Task: estimate the PBEsol result for CHfO6Si (space group P1) (+3% biaxial strain in the (100) plane, other dimensions held).
Answer: average nearest-neighbor distance ⟨dNN⟩ 1.530 angstrom, shortest bond length from C to its first coordination sphere 1.337 angstrom and longest C bond length in the first coordination shell 1.534 angstrom

Q: What does PET-OMat-S (machine-learned potential) give for 4H-SiC (space group P63mc) (-1.6% uniaxial strain along [0001])?
A: The volume per atom is 10.4 A^3/atom.
When unstrained SiC (24-layer polytype, R3m) is measured, the volume is 10.37 Å³/atom (diffraction).